{"formula": "trigonal BaPb2F6", "sg": "P-3m1", "xc": "DFT-r2SCAN", "calculated E_gap [eV]": 5.21}
{"formula": "KZnInCl4", "sg": "Pnma", "xc": "DFT-HSE06", "calculated E_gap [eV]": 4.73}
{"formula": "monoclinic SrY2Te4", "sg": "P2/m", "xc": "perturbation theory for the dielectric response (r2SCAN)", "optical dielectric constant entering the Fröhlich polaron model": 6.76}
{"formula": "monoclinic ZrNb2O6F2", "sg": "Cm", "xc": "r2SCAN, of the electrons alone, at long wavelengths", "birefringence magnitude": 0.479, "real part of the refractive index": 2.138}
{"formula": "tetragonal K2SrCoH5", "sg": "I4mm", "xc": "DFT-r2SCAN", "volume per atom [Å³/atom]": 14.9}
{"formula": "rhombohedral Ba2PbZrO6", "sg": "R32", "xc": "DFT-HSE06", "calculated E_gap [eV]": 2.73}
{"formula": "tetragonal Sr2TiGeO6", "sg": "P4/mmm", "xc": "r2SCAN, of the electrons alone, at long wavelengths", "real part of the refractive index": 2.189, "birefringence magnitude": 0.024}
{"formula": "Y2PtN2", "sg": "I4/mmm", "xc": "r2SCAN+D4", "mass per unit volume [g/cm³]": 8.94, "ΔE vs. competing phases [meV atom⁻¹]": -37, "electronic density of states at the Fermi level N(E_F) [per eV per atom]": 0.05}
{"formula": "rhombohedral Ag2ScInS4", "sg": "R-3m", "xc": "r2SCAN+rVV10", "volume per atom [Å³/atom]": 19.4}
{"formula": "Li8BaZn", "sg": "R-3m", "xc": "DFT-r2SCAN", "mass per unit volume [g/cm³]": 1.76, "cohesive energy per atom [eV atom⁻¹]": 1.60, "electronic density of states at the Fermi level N(E_F) [per eV per atom]": 0.575}
{"formula": "monoclinic In2TeSe2", "sg": "Cc", "xc": "r2SCAN with spin-orbit coupling", "spin splitting at the top of the valence band with the r2SCAN meta-GGA [meV]": 2, "Rashba parameter at the VBM (r2SCAN) [eV Å]": 0.13, "fraction of the valence-band-edge spin texture along a single axis (r2SCAN) [%]": 94, "overall single-axis fraction of the VBM spin texture (r2SCAN) [%]": 94, "r²SCAN spin-splitting energy ΔE at the CBM [meV]": 3}
{"formula": "tetragonal CdI2", "sg": "P42/nmc", "xc": "DFT-HSE06", "calculated minimum direct energy gap [eV]": 3.08, "experimental value": "CdI2 (P63mc): smallest direct gap 3.8 eV (at an unstated temperature, by optical reflectivity, on a single crystal)"}
{"formula": "rhombohedral InGeTe3", "sg": "R-3", "xc": "r2SCAN, averaged at 300 K", "average hole effective mass [mₑ]": 0.65}
{"formula": "rhombohedral MgThN2", "sg": "R-3m", "xc": "DFT-r2SCAN", "calculated E_gap [eV]": 1.91}
{"formula": "KCu2Hg4", "sg": "P4/mmm", "xc": "r2SCAN+rVV10", "solar absorptance of a flat surface [%]": 26, "plasmonic figure of merit −ε′/ε″ at 633 nm": 0.57, "R(633 nm) [%]": 76}
{"formula": "tetragonal K2ZnSb4", "sg": "I-42d", "xc": "r2SCAN+rVV10", "net magnetic moment μ [μB per atom]": 0.00}
{"formula": "triclinic K2Li3InO4", "sg": "P-1", "case": "temperature: 300", "xc": "DFT-PBEsol", "κ_L in the highest-conductivity direction (BTE, PBEsol, 300 K) [W/(m·K)]": 1.65, "PBEsol-BTE mean phonon thermal conductivity at room temperature neglecting phonon-isotope scattering [W/(m·K)]": 1.33, "4ph share of the total scattering rate of heat-carrying phonons in a PBEsol phonon BTE calculation at room temperature [%]": 25, "mean free path at which the normalised cumulative κ_ph reaches 0.5 at room temperature in PBEsol BTE calculations [nm]": 6.3}
{"formula": "monoclinic Ba3Hg3Si2O8", "sg": "C2/m", "xc": "r2SCAN+rVV10", "formation enthalpy [eV atom⁻¹]": -2.40}
{"formula": "NaSrAu4", "sg": "Imm2", "xc": "DFT-PBEsol", "mass per unit volume [g/cm³]": 11.02, "electronic density of states at the Fermi level N(E_F) [per eV per atom]": 0.28}
{"formula": "cubic perovskite CsMgCl3", "xc": "DFT-r2SCAN", "mass per unit volume [g/cm³]": 3.34, "ΔE vs. competing phases [meV atom⁻¹]": 25, "cohesive energy per atom [eV atom⁻¹]": 3.51, "experimental value": "CsMgCl3 (hexagonal, CsNiCl3 type, P63/mmc): density 3.09 g/cm³ (single crystal, X-ray density)"}
{"formula": "MoGeSi", "sg": "P4/nmm", "xc": "PBEsol, harmonic", "lowest zone-centre optic phonon wavenumber calculated with PBEsol (negative when imaginary) [cm^-1]": 142, "ω_max(Γ) (PBEsol, no NAC) [cm^-1]": 492, "PBEsol frequency of the softest cell-doubling mode (negative values denote imaginary modes) [cm^-1]": 88, "largest imaginary phonon frequency from PBEsol (shown as negative, 0 if none) [cm^-1]": 0, "maximum lattice vibrational frequency at the PBEsol level [cm^-1]": 547, "PBEsol mean phonon frequency ⟨ω⟩ [cm^-1]": 258}
{"formula": "monoclinic RuAsP", "sg": "P2/m", "xc": "DFT-r2SCAN", "conduction-band density of states effective mass [mₑ]": 1.41, "minimum directional electron effective mass [mₑ]": 0.44, "electron effective mass in the heaviest direction [mₑ]": 1.98, "splitting between the lowest and next conduction bands at the conduction band minimum [eV]": 0.64, "hole density-of-states effective mass [mₑ]": 0.45, "hole effective mass in the lightest direction [mₑ]": 0.18}
{"formula": "tetragonal Ti2NbAu", "sg": "P42/mmc", "xc": "DFT (LDA)", "mass per unit volume [g/cm³]": 9.95, "electronic density of states at the Fermi level N(E_F) [per eV per atom]": 0.66}
{"formula": "monoclinic KHoTi2O6", "sg": "C2/m", "xc": "DFT-r2SCAN", "remark": "without LO-TO splitting", "highest Γ-point phonon frequency [cm^-1]": 825}
{"formula": "K2NaCu3P2", "sg": "R-3m", "xc": "DFT-r2SCAN", "minimum directional electron effective mass [mₑ]": 0.40, "electron effective mass in the heaviest direction [mₑ]": 0.63, "conduction-band density of states effective mass [mₑ]": 1.15, "splitting between the lowest and next conduction bands at the conduction band minimum [eV]": 1.74, "smallest splitting between the lowest and next conduction bands near the conduction band minimum [eV]": 1.61, "hole effective mass in the lightest direction [mₑ]": 1.10}
{"formula": "Sr3LaSbTe3", "sg": "P4/mmm", "xc": "r2SCAN+rVV10 with independent particles and HSE06's gap", "electronic contribution to the relative permittivity at the independent-particle level": 8.52, "difference in optical absorption threshold between polarizations [eV]": 1.11, "theoretical maximum solar cell efficiency for a film 500 nm thick [%]": 14.2, "absorption coefficient at 589 nm [per μm]": 10.68}
{"formula": "RhSi3SbAs2", "sg": "Cm", "xc": "DFT-HSE06", "calculated minimum direct energy gap [eV]": 1.23}
{"formula": "rhombohedral ordered Na0.5Li2.5Sb", "sg": "R-3m", "xc": "DFT-r2SCAN", "net magnetic moment μ [μB per atom]": 0.00}
{"formula": "rhombohedral RbPt2S3", "sg": "R-3m", "xc": "DFT-r2SCAN", "high-frequency dielectric constant": 7.28, "min ω_opt(Γ) [cm^-1]": 39, "highest Γ-point phonon frequency including LO–TO splitting [cm^-1]": 352}
{"formula": "ThCr2Si2-type YIr2Si2", "xc": "linear response in PBEsol", "dimensionless e-ph coupling constant": 0.32}
{"formula": "tetragonal Os2Pd2Be3", "sg": "I4/mmm", "xc": "isotropic Eliashberg theory in PBEsol", "superconducting critical temperature T_c from the isotropic Eliashberg equations [K]": 0.0}
{"formula": "monoclinic LaBiSb2O8", "sg": "C2", "case": "wavelength: 1064", "xc": "crystal optics for second-harmonic generation (r2SCAN+rVV10's bands, shifted to HSE06's gap)", "birefringence at 1064 nm": 0.089, "min. phase-matched λ_2ω [nm]": 399}